First-principles data

[PET-MAD-S 1.6 (machine-learned potential)] yttrium diselenide in Immm: cell volume per atom = 25.8 Å3/atom
[r2SCAN meta-GGA] FeO6RuSr2 in C2/m, -0.5% uniaxial deformation along [100]: maximum site-projected spin moment = 3.988 μB, strain-induced change in total energy = 0.234 meV atom⁻¹, uniaxial stress (tension positive) = -1.208 GPa
[GGA-PBEsol] MnRh in Pmma (remark: not the ground state; doubtful): cell volume per atom = 11.9 Å3/atom [experimental value: MnRh (Pm-3m): volume 14.10 Å³/atom (diffraction)]
[PET-OMat-S (machine-learned potential)] Ge3V5 in P6_3/mcm, uniaxial ε_[1-100] = +2%, ε⊥ = 0: strain-induced change in total energy = 4.191 meV atom⁻¹, uniaxial stress (tension positive) = 4.641 GPa
[rSCAN] NiAs-type niobium monosulfide, initially NiAs-type: N(E) within ~0.2 eV of EF = 0.658 states/eV per atom, Fermi velocity averaged over the Fermi surface = 5.418 10⁵ m/s
[GGA-PBEsol] CrIr7 in Fm-3m, under biaxial strain of +3% in the (111) plane: N(E) within ~0.2 eV of EF = 0.921 states/eV per atom, spin polarisation in the vicinity of the Fermi level = 15.71 %, maximum site-projected spin moment = 2.091 μB, magnetocrystalline anisotropy energy density (positive for an easy axis) = 0.181 MJ/m³, μ_orb of the most magnetic element = 0.095 μB, strain-induced change in total energy = 55.40 meV atom⁻¹
[HSE06 hybrid DFT] Bi2O4Pb in C2/m: mean distance between the lead site and the 6 closest atoms = 2.586 angstrom
[optPBE-vdW] CoGe2Hf2NiSi2 in P1, P1 ordering, 50% unlike pairs (remark: doubtful: it includes the strain energy of another functional's geometry): heat of formation = -0.40 eV per atom